DFT results

## trigonal ordered Mg₀.₅Zn₀.₅S₀.₅Se₀.₅ (space group P3m1), [0001] axis strained uniaxially by -0.8%
PBEsol0 results
computed direct gap E_g,dir: 3.694 eV

## trigonal ordered In₀.₅Ga₀.₅As₀.₅Sb₀.₅ (space group P3m1), ε_biax = +0.8% in the (10-10) plane
SevenNet-l3i5 (machine-learned potential) results
volume per atom: 30.4 A^3/atom

## trigonal molybdenum monocarbide (MoC) (space group P3m1), ε_biax = +3% in the (0001) plane
DFT (LDA) results
computed band gap: 0.00 eV
measured: unstrained MoC (NaCl type, Fm-3m): band gap 0 eV (a metal, no gap)

## thenardite (disodium sulfate) (space group Fddd)
PET-MAD-S 1.6 (machine-learned potential) results
volume per atom: 12.4 A^3/atom
measured: volume 12.67 Å³/atom (diffraction)

## trigonal ordered GeSSe₀.₅Te₀.₅ (space group P3m1)
vdW-DF-cx results
D(E) averaged from about 0.2 eV below to about 0.2 eV above E_F: 0.407 states/eV per atom

## tetragonal CNNbZr (space group P4mm), P4mm ordering, 17% unlike pairs
optB88-vdW results
computed band gap: 0.00 eV

## orthorhombic ordered In₀.₅Ga₀.₅P₀.₅Sb₀.₅ (space group Pmm2), ε_biax = +2% in the (001) plane
DFT-PBEsol results
frequency of the lowest Γ-point optical mode (negative values denote imaginary frequencies): 53.41 cm^-1

## tetragonal ordered ZnS₀.₅Se₀.₅ (space group P-4m2)
DFT-PBEsol results
enthalpy of formation: -0.74 eV/atom

## rhombohedral ordered Sn₀.₅Si₀.₅P (space group R3m)
GLLB-SC results
remark: doubtful
hole effective mass (harmonic mean over directions): 0.438 m_0

## trigonal ordered AlSe₀.₇₅S₀.₂₅ (space group P3m1), cell parameters taken from Ga₄Se₃S
hybrid DFT (HSE06) results
computed direct gap E_g,dir: 2.739 eV

## tetragonal ordered Ta₁.₅Nb₀.₅S₅ (space group P4mm), external pressure of 2 GPa
DFT-PBEsol results
D(E) averaged from about 0.4 eV below to about 0.4 eV above E_F: 0.438 states/eV per atom

## orthorhombic ordered Sc₀.₇₅Al₀.₂₅N (space group Cmmm), [001] axis strained uniaxially by +1%
GW (G₀W₀@PBE) results
computed band gap: 1.00 eV

## BaSrTi2O6 (space group Pmm2), +2.25% uniaxial strain along [100]
vdW-DF-cx results
electron band mass: 0.58 m_0

## SbGaAs2 (space group Cm)
MACE-MPA-0 (machine-learned potential) results
volume per atom: 27.2 A^3/atom

## tetragonal potassium chloropalladite (K₂PdCl₄) (space group I4/mmm)
DFT-PBE results
computed band gap: 0.00 eV
measured: K2PdCl4 (P4/mmm): optical gap 1.83 eV (single crystal, 8 K, optical absorption)

## YTaO4 (space group P-4m2)
HSEsol results
computed direct gap E_g,dir: 4.194 eV
measured: YTaO4 (C2/c): band gap 5.0 eV (transmittance)

## orthorhombic LiO₂Sb (space group Pmma), ε_biax = +1% in the (001) plane
DFT-PBE results
volume per atom: 14.4 A^3/atom

## orthorhombic Al₃As₂P (space group Imm2), external pressure of 6 GPa
DFT-PBE results
a-axis length: 3.911 Å
unit-cell edge length b: 11.72 Å
c-axis lattice parameter: 5.521 Å
crystallographic density D_x: 3.434 g/cm^3
⟨d_NN⟩: 2.365 Å
shortest P–neighbor distance in the first coordination shell: 2.337 Å

## tetragonal AlBN₂ (space group P-4m2)
DFT-PBE results
ε(0): 10.6

## tetragonal LaO₆V₂Y (space group P4/mmm)
DFT-PBE results
remark: not the ground state
D(E) averaged from about 0.2 eV below to about 0.2 eV above E_F: 0.668 states/eV per atom
near-E_F spin polarization: 52.42 %

## monoclinic AsGaP₂Se₆ (space group P2₁), ε_biax = -2% in the (100) plane
DFT-PBEsol results
longest Se bond length in the first coordination shell: 2.566 Å
strain along the (100) plane normal: 0.910 %

## rhombohedral AgW₃ (space group R-3m)
DFT-PBEsol results
volume per atom: 15.8 A^3/atom

## fcc Ir (space group Fm-3m)
DFT-PBEsol results
compression modulus: 388 GPa
measured: bulk modulus 355 GPa

## Sn2AuIn (space group Fm-3m)
DFT-PBEsol results
remark: doubtful
D(E) averaged from about 0.2 eV below to about 0.2 eV above E_F: 0.409 states/eV per atom
mean carrier speed at the Fermi energy: 7.740 10⁵ m/s

## NbSe₄Sn, two-dimensional (2D) nanosheet
DFT-PBE results
D(E) averaged from about 0.2 eV below to about 0.2 eV above E_F: 0.397 states/eV per atom

## trigonal Cu₃PSb (space group P3m1), external pressure of 2 GPa
DFT-PBEsol results
volume per atom: 15.6 A^3/atom

## tetragonal AgNaO (space group I4/mmm), initialized in the I4/mmm phase
DFT (r2SCAN) results
a-axis length: 9.415 Å
c-axis lattice parameter: 4.594 Å
crystallographic density D_x: 4.790 g/cm^3
⟨d_NN⟩: 2.148 Å
shortest Ag–X distance (X any atom): 2.064 Å
measured: a = 9.52, c = 4.617 Å

## tetragonal AuHf₂ (space group I4/mmm), ε_biax = +1.5% in the (001) plane
PET-OMat-S (machine-learned potential) results
frequency of the lowest Γ-point optical mode (negative values denote imaginary frequencies): 72.27 cm^-1

## tetragonal CoMnPdPt (space group P4mm)
DFT (r2SCAN) results
remark: not the ground state
D(E) averaged from about 0.2 eV below to about 0.2 eV above E_F: 0.647 states/eV per atom
mean carrier speed at the Fermi energy: 3.757 10⁵ m/s
near-E_F spin polarization: -56.02 %
highest spin moment of any atom: 3.974 μ_B

## orthorhombic Ni₃Pt₅ (space group Cmm2)
MACE-MPA-0 (machine-learned potential) results
isotropic shear modulus μ (Hill approximation): 69.14 GPa
VRH-averaged elastic modulus E: 188.5 GPa
Poisson's ratio ν_H in the Hill approximation: 0.363
speed of sound (longitudinal, polycrystalline): 4.367 km s⁻¹
transverse acoustic velocity v_T in polycrystalline form: 2.022 km s⁻¹
elastic-constant Debye temperature T_D: 280.5 K

## hexagonal B₂LuRu₃ (space group P6/mmm), ε_biax = +3% in the (0001) plane
DFT (r2SCAN) results
strain along the (0001) plane normal: -1.855 %

## Ga2AlAs3 (space group Cm), -1% uniaxial strain along [100]
PW91 results
electron band mass: 0.04 m_0